{"formula": "ordered InSb0.6As0.4", "sg": "No. 5", "xc": "r2SCAN meta-GGA", "mean distance from the Sb site to its 4 nearest neighbours [Å]": 2.829}
{"formula": "In3GaP3Bi", "sg": "Pmm2", "xc": "MS0", "remark": "doubtful: it includes the strain energy of another functional's geometry", "formation energy [eV per atom]": -0.14}
{"formula": "KCuS", "sg": "No. 63", "xc": "DD-r²SCANH+SOC", "calculated band gap [eV]": 2.02}
{"formula": "MgPdO3", "sg": "No. 182", "xc": "DFT (PBEsol)", "remark": "without LO-TO splitting", "highest zone-center phonon [cm⁻¹]": 609}
{"formula": "ordered Hg0.75Zn0.25Se0.5Te0.5", "sg": "No. 25", "xc": "PET-OMat-S (machine-learned potential)", "formation energy [eV per atom]": -0.26}
{"formula": "PbSnSSe", "sg": "R-3m", "case": "-2% biaxial strain in the (0001) plane", "xc": "r2SCAN meta-GGA", "strain normal to the (0001) plane [%]": 2.026}
{"formula": "CoAs2", "sg": "P21/c", "case": "+0.5% uniaxial strain along [010]", "xc": "PET-OMat-S (machine-learned potential)", "mean lattice thermal conductivity at 300 K [W/(m K)]": 18.27, "mean lattice thermal conductivity at 300 K with a single isotope of each element [W/(m K)]": 18.27, "observed": "unstrained CoAs2 (P21/c): thermal conductivity 11.7 W/(m K) (polycrystal, 300 K, total thermal conductivity)"}
{"formula": "ordered Al2S2Te0.5Se0.5", "sg": "No. 44", "xc": "HSE06 hybrid DFT", "remark": "doubtful: it includes the strain energy of another functional's geometry", "formation energy [eV per atom]": -1.06}
{"formula": "ScCuS2", "sg": "R-3m", "xc": "HSE06 hybrid DFT", "volume [Å³ per atom]": 22.0, "observed": "ScCuS2 (P3m1): volume 18.40 Å³/atom (diffraction)"}
{"formula": "Gd2O3", "sg": "No. 12", "case": "same cell size and shape as In2O3", "xc": "PET-OMat-S (machine-learned potential)", "lowest optical phonon at the zone centre (negative if imaginary) [cm⁻¹]": 54.29}
{"formula": "In3AlAs4", "sg": "R3m", "case": "+2.4% uniaxial strain along [11-20], other dimensions held", "xc": "HSE06 hybrid DFT", "calculated band gap [eV]": 0.62}
{"formula": "MgZr3", "sg": "No. 139", "xc": "HSE06 hybrid DFT", "density of states within about 0.2 eV of the Fermi level [states/eV per atom]": 0.585, "mean Fermi velocity [10⁵ m/s]": 2.810}
{"formula": "Rh2B3", "sg": "No. 194", "xc": "LDA (VWN)", "density of states within about 0.2 eV of the Fermi level [states/eV per atom]": 0.434}
{"formula": "BeZn2CdS4", "sg": "No. 111", "xc": "HSEsol", "calculated smallest direct gap [eV]": 3.188}
{"formula": "PtSe2", "sg": "No. 58", "xc": "r2SCAN meta-GGA", "density [g/cm³]": 9.302, "mean distance to the nearest neighbour [Å]": 2.528, "lattice constant a [Å]": 5.534, "lattice constant b [Å]": 5.904, "lattice constant c [Å]": 3.857, "mean distance from the Pt site to its 6 nearest neighbours [Å]": 2.541, "observed": "PtSe2 (P-3m1): density 9.53 g/cm³"}
{"formula": "AgCuCo2O4", "sg": "P-6m2", "case": "on the lattice of AgCuFe2O4", "xc": "DFT (PBEsol)", "remark": "without LO-TO splitting", "highest zone-center phonon [cm⁻¹]": 663}